pyrophanite (MnTiO3) (space group R-3, #148)
functional: PBE0
length of lattice vector a: 5.121 Å
unit-cell parameter c: 14.294 Å
measured: a = 5.155, c = 14.18 Å (pyrophanite, ilmenite type, 298 K, X-ray diffraction)

InSb2S4Cl (space group C2/m, #12)
functional: DFT (r2SCAN)
length of lattice vector a: 20.290 Å
cell length b: 3.865 Å
unit-cell parameter c: 11.783 Å
angle β between lattice vectors a and c: 119.02 degrees
measured: a = 19.877, b = 3.852, c = 11.484 Å (293 K, X-ray diffraction, on the paper's own axes)

orthorhombic LiGaSe2
functional: DFT (LDA)
length of lattice vector a: 6.762 Å
cell length b: 8.102 Å
unit-cell parameter c: 6.469 Å
measured: a = 6.832, b = 8.237, c = 6.535 Å (diffraction, on the paper's own axes)

cubic TiC
functional: r2SCAN+D4
length of lattice vector a: 4.318 Å
measured: a = 4.328 Å (rock-salt (B1), diffraction database reference)

K3Nb2AsSe11 (space group Cc, #9)
functional: LAK
length of lattice vector a: 15.218 Å
cell length b: 13.249 Å
unit-cell parameter c: 10.230 Å
angle β between lattice vectors a and c: 100.97 degrees

BaZnF4 (space group Cmc21, #36)
functional: r2SCAN+D4
length of lattice vector a: 4.210 Å
cell length b: 14.434 Å
unit-cell parameter c: 5.800 Å
measured: a = 4.191, b = 14.513, c = 5.835 Å (10 K, synchrotron powder diffraction, on the paper's own axes)

cubic CsPbCl3 (space group Pm-3m, #221)
functional: RPBE
length of lattice vector a: 5.859 Å
measured: a = 5.605 Å (cubic)

NiNb2O6 (space group Pbcn, #60)
functional: DFT (PBE)
length of lattice vector a: 14.119 Å
cell length b: 5.745 Å
unit-cell parameter c: 5.054 Å
measured: a = 14.023, b = 5.677, c = 5.018 Å (columbite, orthorhombic, 300 K, Pbcn setting, powder XRD, on the paper's own axes)